Computed values

| formula | space group | case | theory | volume [Å³/atom] | experiment |
|---|---|---|---|---|---|
| C$_9$H$_4$Cl$_3$IO | No. 2 | at 3 GPa | r2SCAN+D3(BJ) | 12.7 | C9H4Cl3IO (P-1) at ambient pressure: volume 15.76 Å³/atom (296 K, diffraction) |
| SnAlF5 | Immm | - | PBEsol | 14.9 | - |
| Ba$_3$SrGe$_2$O$_6$ | No. 164 | - | PBEsol | 18.2 | - |
| C$_{13}$H$_{12}$N$_2$O$_2$ | No. 2 | +1.6% biaxial strain in the (001) plane | HSE06+D3 | 9.6 | unstrained C13H12N2O2 (P-1): volume 10.06 Å³/atom (298 K, diffraction) |
| Ag$_5$Si | No. 38 | - | PET-MAD-S 1.6 (machine-learned potential) | 16.9 | - |
| WNb | Cmmm | - | PET-OMAD-S (machine-learned potential) | 16.5 | - |
| ordered ZnS$_{0.5}$Te$_{0.5}$ | No. 160 | - | PET-OMat-S (machine-learned potential) | 24.8 | - |
| CsInBiH | No. 156 | -2% biaxial strain in the (0001) plane | MACE-MPA-0 (machine-learned potential) | 33.5 | - |
| Fe$_4$CoSn$_2$ | No. 166 | at 6 GPa | SevenNet-0 (machine-learned potential) | 13.5 | - |
| HfZr$_2$S$_5$Te | No. 1 | P1 order with 67% unlike pairs | rev-vdW-DF2 | 24.1 | - |
| GeBiS | No. 12 | - | r2SCAN+rVV10 | 26.9 | - |
| V$_7$Rh | No. 139 | -3% biaxial strain in the (001) plane | PBEsol | 12.5 | - |
| TlAlPo$_2$ | No. 140 | +1.5% biaxial strain in the (001) plane | PET-MAD-S 1.6 (machine-learned potential) | 35.5 | - |
| In$_8$N$_3$As$_4$P | No. 156 | - | r2SCAN | 22.9 | - |
| B20 RhSn | - | at 3 GPa | BEEF-vdW | 17.5 | RhSn (P213) at ambient pressure: volume 16.90 Å³/atom (diffraction) |
| Ag$_{12}$CuIn$_3$ | No. 123 | +1.2% uniaxial strain along [110] | r2SCAN | 17.8 | - |
| SiBiTe$_3$ | No. 11 | - | rev-vdW-DF2 | 30.7 | - |
| Cu$_5$In$_4$ | No. 139 | - | PBEsol | 16.3 | - |
| BeSiSb$_2$ | No. 38 | - | PET-OMat-S (machine-learned potential) | 25.1 | - |
| PbSnMgTe3 | Imm2 | +3% biaxial strain in the (100) plane | r2SCAN | 32.7 | - |
| WRu$_2$Pt | No. 38 | -1% biaxial strain in the (001) plane | revTPSS | 14.1 | - |
| ZnAl$_2$SnN$_4$ | No. 6 | -1% biaxial strain in the (001) plane | PBEsol | 11.8 | - |
| Al$_2$Si$_2$O$_7$ | No. 11 | - | SevenNet-0 (machine-learned potential) | 10.6 | - |
| In$_2$AgSb | No. 38 | - | PET-OMat-S (machine-learned potential) | 30.3 | - |
| Hg2SeTe | P-4m2 | P-4m2 order with 67% unlike pairs | MACE-MPA-0 (machine-learned potential) | 34.1 | - |
| Hf$_2$TiPd$_4$P$_4$ | No. 6 | -1.5% uniaxial strain along [001] | PBEsol | 15.6 | - |
| AuAgIn$_2$ | No. 156 | - | MACE-MPA-0 (machine-learned potential) | 22.3 | - |
| SrSnTi$_2$O$_6$ | No. 146 | at 4 GPa | PBEsol | 13.2 | - |
| tin sesquisulfide (Sn$_2$S$_3$) | No. 12 | - | PBEsol | 23.8 | Sn2S3 (Pnma): volume 23.34 Å³/atom (diffraction) |
| Ta$_5$Pd$_2$ | No. 139 | - | PET-OMat-S (machine-learned potential) | 17.4 | - |
| Pb3Hg2S4Te | R3m | at 4 GPa | r2SCAN | 24.3 | - |
| NiAg$_2$CuSn$_4$ | No. 12 | - | PBEsol | 19.8 | - |